{"formula": "WZrC₂", "sg": "R-3m", "xc": "r2SCAN", "computed bandgap energy [eV]": 0.00}
{"formula": "MgTi₂Pd₃", "sg": "P4/mmm", "xc": "HSE06", "computed bandgap energy [eV]": 0.00}
{"formula": "CuAl", "sg": "Pmmm", "case": "cell parameters taken from PtAl", "xc": "WC", "computed bandgap energy [eV]": 0.00, "experimental value": "unstrained CuAl (body-centered orthorhombic): band gap 0 eV (metallic, no gap)"}
{"formula": "W₄Rh", "sg": "R-3m", "case": "cell parameters taken from Nb₄Rh", "xc": "vdW-DF-C09", "computed bandgap energy [eV]": 0.00}
{"formula": "Zr₄CN₂", "sg": "I-4m2", "case": "cell parameters taken from Nb₄CN₂", "xc": "HSE06", "computed bandgap energy [eV]": 0.00}
{"formula": "Ni₃Pb", "sg": "Pm-3m", "xc": "revTPSS", "computed bandgap energy [eV]": 0.00}
{"formula": "Mg₇Se₂Te₅", "sg": "R3m", "case": "+3.6% shear deformation between [11-20] and [0001]", "xc": "CAM-B3LYP", "remark": "doubtful: the k-mesh, or the interpolation on it, may be too coarse", "computed bandgap energy [eV]": 7.71}
{"formula": "AgBGeO₄", "sg": "I-4", "xc": "HSE06", "computed bandgap energy [eV]": 3.62}
{"formula": "antifluorite Rb2O", "sg": "Fm-3m", "xc": "LDA", "computed bandgap energy [eV]": 1.34}
{"formula": "MgHgTe₂", "sg": "P-4m2", "xc": "HSE06", "computed bandgap energy [eV]": 1.36}
{"formula": "Rb6OTe2", "sg": "P-3m1", "xc": "r2SCANh", "computed bandgap energy [eV]": 2.46}
{"formula": "TaCuZn2", "sg": "P4/mmm", "xc": "HSE06", "computed bandgap energy [eV]": 0.00}
{"formula": "BaScCuS₃", "sg": "Cmcm", "xc": "HSE06", "computed bandgap energy [eV]": 1.77, "experimental value": "band gap 2.06 eV (powder, diffuse reflection spectroscopy)"}
{"formula": "KYTe₂", "sg": "P-3m1", "xc": "HSE06", "computed bandgap energy [eV]": 2.09}
{"formula": "CuAuZnGeSe4", "sg": "I-4", "case": "on the lattice of CuAuZnGeS4", "xc": "PBEsol", "remark": "doubtful: the gap is so narrow that the bands may be crossed or inverted", "computed bandgap energy [eV]": 0.08}
{"formula": "Rb2TeO2F4", "sg": "I4/m", "case": "-0.8% uniaxial strain along [001]", "xc": "PBEsol", "computed bandgap energy [eV]": 3.30}